{"formula": "NaCsGeAs2", "sg": "No. 46", "xc": "PET-OMat-S (machine-learned potential)", "remark": "without LO-TO splitting", "highest zone-center phonon [cm-1]": 254}
{"formula": "SnPbI6", "case": "2D sheet, strained +2.4% along both in-plane axes", "xc": "PBEsol", "computed band gap [eV]": 1.03}
{"formula": "stishovite (SiO2)", "sg": "P42/mnm", "xc": "GW (G₀W₀@PBE)", "computed smallest direct gap [eV]": 7.770, "measured": "optical gap 8.75 eV (single crystal, 290 K, optical absorption threshold)"}
{"formula": "CdCO", "sg": "No. 24", "case": "(001) in-plane biaxial strain of +3%", "xc": "PBE", "volume [Å³/atom]": 18.4}
{"formula": "cubic BaF2", "sg": "No. 225", "xc": "GW (G₀W₀@PBE)", "computed band gap [eV]": 9.47, "measured": "band gap 10.59 eV"}
{"formula": "SnGe2C3", "sg": "Cc", "case": "P1 order", "xc": "PET-MAD-S 1.6 (machine-learned potential)", "formation energy [eV/atom]": 0.51}
{"formula": "AlInO3", "sg": "No. 160", "case": "cell parameters taken from GaAlO3", "xc": "PBE+D3(BJ)", "electron effective mass [m_e]": 0.19}
{"formula": "Sc3InN4", "sg": "Pm-3m", "case": "-2.4% biaxial strain in the (001) plane, other dimensions held", "xc": "PBE", "electron effective mass [m_e]": 0.29}
{"formula": "SnMgH3", "sg": "No. 63", "case": "P = 6 GPa", "xc": "PBEsol", "lattice constant a [Å]": 3.741, "lattice constant b [Å]": 12.07, "lattice constant c [Å]": 4.717, "density [g/cm³]": 4.554, "mean distance to the nearest neighbour [Å]": 1.974, "shortest distance from Sn to its first shell of neighbours [Å]": 2.170}
{"formula": "delafossite CuTaN2", "sg": "R-3m", "case": "+1.6% biaxial strain in the (10-10) plane", "xc": "r2SCAN", "strain normal to the (10-10) plane [%]": -0.905}
{"formula": "O", "sg": "No. 154", "xc": "r2SCAN+D3(BJ)", "hole mass (harmonic mean over directions) [m_e]": 3.217}
{"formula": "Zr2CoNaH11", "sg": "No. 12", "xc": "PBE", "density [g/cm³]": 3.382, "mean distance to the nearest neighbour [Å]": 1.760, "lattice constant a [Å]": 7.908, "lattice constant b [Å]": 6.139, "lattice constant c [Å]": 6.435, "β of the conventional cell [°]": 120.0}